ZnS2 in Pa-3 was studied in DFT (r2SCAN), where its E_f equals -0.51 eV atom⁻¹. Within r²SCAN+rVV10, corrected for spin-orbit coupling, Tl4Nb2S11 in P-1 is found to have an E_f of -0.62 eV atom⁻¹. Within LAK, tetragonal dimanganese antimonide is found to have an E_f of -0.11 eV atom⁻¹. In the lab, it shows a formation enthalpy of -27 kJ/mol (give or take 0.015, at 298 K, by direct synthesis calorimetry). FeSi-type PtAl was studied in BEEF-vdW, where its E_f equals -1.01 eV atom⁻¹. Experiment gives it a formation enthalpy of -47.95 kcal/mol (298 K). Within DFT-PBEsol, B2 MgAg is found to have an E_f of -0.25 eV atom⁻¹. As measured, it has a formation enthalpy of -36.9 kJ/mol (273 K, tin solution calorimetry). Within rVV10, rhodochrosite (MnCO3) in R-3c is found to have an E_f of -1.52 eV atom⁻¹. When it is measured, the formation enthalpy is -894.1 kJ/mol (298 K). Within vdW-DF3-opt2, rutile osmium dioxide is found to have an E_f of -1.08 eV atom⁻¹. When it is measured, the formation enthalpy is -294.6 kJ/mol (tetragonal, 298 K). NaV2O4 in #15 was studied in RPBE, where its E_f equals -2.11 eV atom⁻¹. CsCl-type YCu was studied in DFT (r2SCAN), where its E_f equals -0.22 eV atom⁻¹. When it is measured, the formation enthalpy is -39 kJ/mol, or -0.2 eV/atom. Within vdW-DF2, Magnéli phase tetratitanium heptoxide is found to have an E_f of -3.31 eV atom⁻¹. Experiment gives it a formation enthalpy of -3389.6 kJ/mol (298 K). Within vdW-DF2, vanadium(III) chloride in #148 is found to have an E_f of -1.54 eV atom⁻¹. In the lab, VCl3 (R-3) shows a formation enthalpy of -134 kcal/mol (BiI3 type, 298 K). B2 YRh was studied in vdW-DF3-opt2, where its E_f equals -0.86 eV atom⁻¹. In the lab, it shows a formation enthalpy of -152.2 kJ/mol (powder, direct synthesis calorimetry at 1473 K). Within r²SCAN+D3, Rb2AgVS4 in #70 is found to have an E_f of -1.12 eV atom⁻¹. Within r²SCAN+D4, RhSn2 in #140 is found to have an E_f of -0.38 eV atom⁻¹. orthorhombic cesium lead bromide was studied in revTPSS, where its E_f equals -1.35 eV atom⁻¹. Within revTPSS, iridium trisilicide in #186 is found to have an E_f of 0.04 eV atom⁻¹. Within hybrid DFT (HSE06), B2 IrAl in #221 is found to have an E_f of -1.17 eV atom⁻¹. Measurements on IrAl (Pm-3m) find a formation enthalpy of -185 kJ/mol (give or take 0.018, by direct synthesis calorimetry). Ba2B6O9(OH)4 in #4 was studied in DFT (LDA), where its E_f equals -2.59 eV atom⁻¹. beta-manganese monoboride was studied in r²SCAN+D4, where its E_f equals -0.51 eV atom⁻¹. Experimentally, MnB (Pnma) has a formation enthalpy of -75.3 kJ/mol (orthorhombic, 298.15 K). Within vdW-DF3-opt2, MnGa4 in Im-3m is found to have an E_f of -0.18 eV atom⁻¹. LiEuPSe4 in Ama2 was studied in HSEsol, where its E_f equals -1.04 eV atom⁻¹. Within DFT-PBE, CdI2-type titanium dichloride is found to have an E_f of -1.48 eV atom⁻¹. Measurements on TiCl2 (P-3m1) find a formation enthalpy of -513.8 kJ/mol (298 K). Within r²SCAN, corrected for spin-orbit coupling, marcasite-type osmium diantimonide is found to have an E_f of -0.05 eV atom⁻¹. Experimentally, OsSb2 (Pnnm) has a formation enthalpy of -22.2 kJ/mol (powder, high-temperature direct synthesis calorimetry). C15 NbCo2 in #227 (with r2SCAN cell and atomic positions) was studied in RPA (remark: from ferromagnetic hcp Co), where its E_f equals -0.03 eV atom⁻¹. In the lab, NbCo2 (Fd-3m) shows a formation enthalpy of -13.7 kcal/mol (298 K). Within revTPSS, roaldite (tetrairon nitride) is found to have an E_f of 0.00 eV atom⁻¹. As measured, it has a formation enthalpy of -2.5 kcal/mol (298 K). molybdenum diiodide in #64 was studied in optB88-vdW, where its E_f equals -0.36 eV atom⁻¹. Measurements on it find a formation enthalpy of -105 kJ/mol, or -0.363 eV/atom. K2PdSe10 in Pbam was studied in vdW-DF-cx, where its E_f equals -0.37 eV atom⁻¹. Within r²SCAN+rVV10, RbCu2VS4 in #40 is found to have an E_f of -0.97 eV atom⁻¹. lead sesquioxide in #14 was studied in DFT (r2SCAN), where its E_f equals -1.09 eV atom⁻¹. As measured, it has a formation enthalpy of -491.7 kJ/mol, or -1.019 eV/atom (298 K). cobalt titanate in #148 was studied in RPBE, where its E_f equals -1.94 eV atom⁻¹. When CoTiO3 (R-3) is measured, the formation enthalpy is -291.5 kcal/mol, or -2.528 eV/atom (298 K). CASN in #9 was studied in DFT (LDA), where its E_f equals -1.64 eV atom⁻¹. Within MS2, NaCl-type ytterbium monoselenide is found to have an E_f of -2.04 eV atom⁻¹. When it is measured, the formation enthalpy is -443.9 kJ/mol, or -2.3 eV/atom (298 K, mean of second and third law, EuSe thermal functions used, Knudsen weight loss).